According to vdW-DF-cx, Zn5S3SeTe (space group C2221) has a cell volume per atom of 22.3 Å³ per atom.
According to PET-OMat-S (machine-learned potential), Si2AlMo2N5 (space group R3m) has a cell volume per atom of 9.0 Å³ per atom.
At the r2SCAN+rVV10 level, orthorhombic thallium bismuth molybdenum oxide (TlBiMo2O6) (space group Pmm2) (+1.5% biaxial strain in the (100) plane) shows a cell volume per atom of 13.3 Å³ per atom.
According to r²SCAN, monoclinic In5PAs4 (space group Cm) has a cell volume per atom of 27.9 Å³ per atom.
According to LDA, orthorhombic In4AlP2Sb3 (space group Imm2) (-0.5% biaxial strain in the (001) plane) has a cell volume per atom of 29.0 Å³ per atom.
According to PBEsol, CsCl-type BeNi (+0.8% biaxial strain in the (001) plane) has a cell volume per atom of 8.7 Å³ per atom.
According to PET-OMAD-S (machine-learned potential), rhombohedral lithium niobium oxide (Li7NbO6) (space group R3) has a cell volume per atom of 9.2 Å³ per atom.
At the MACE-MPA-0 (machine-learned potential) level, Mg2GeSiO6 (space group R3) (R3 order with 12% unlike pairs) shows a cell volume per atom of 9.8 Å³ per atom.
At the PBEsol level, rhombohedral Sn4GeSi3 (space group R3m) shows a cell volume per atom of 27.2 Å³ per atom.
According to PBE, orthorhombic intermetallic RuCoCuAl3 (space group Amm2) (+2.4% uniaxial strain along [100]) has a cell volume per atom of 13.0 Å³ per atom.
At the PBE level, LaAlO3 (space group I4/mcm) shows a cell volume per atom of 11.2 Å³ per atom. When LaAlO3 (Pm-3m) is measured, the volume is 11.08 Å³/atom (diffraction).
At the PET-OMAD-S+D3(BJ) (machine-learned potential) level, monoclinic zirconium platinum selenide (ZrPtSe4) (space group P2/m) (at 6 GPa) shows a cell volume per atom of 18.8 Å³ per atom.
At the PET-OMat-S (machine-learned potential) level, cubic intermetallic LuDyFe4 (space group F-43m) shows a cell volume per atom of 15.5 Å³ per atom.
According to PET-MAD-S 1.6 (machine-learned potential), CdZnSSe (space group P3m1) (-3.6% uniaxial strain along [0001]) has a cell volume per atom of 23.7 Å³ per atom.
At the PBEsol level, trigonal gallium aluminum nitride (GaAlN2) (space group P3m1) shows a cell volume per atom of 10.9 Å³ per atom.
According to r²SCAN, hexagonal Pd6GeSi2 (space group P-62m) (+1% uniaxial strain along [11-20]) has a cell volume per atom of 14.5 Å³ per atom.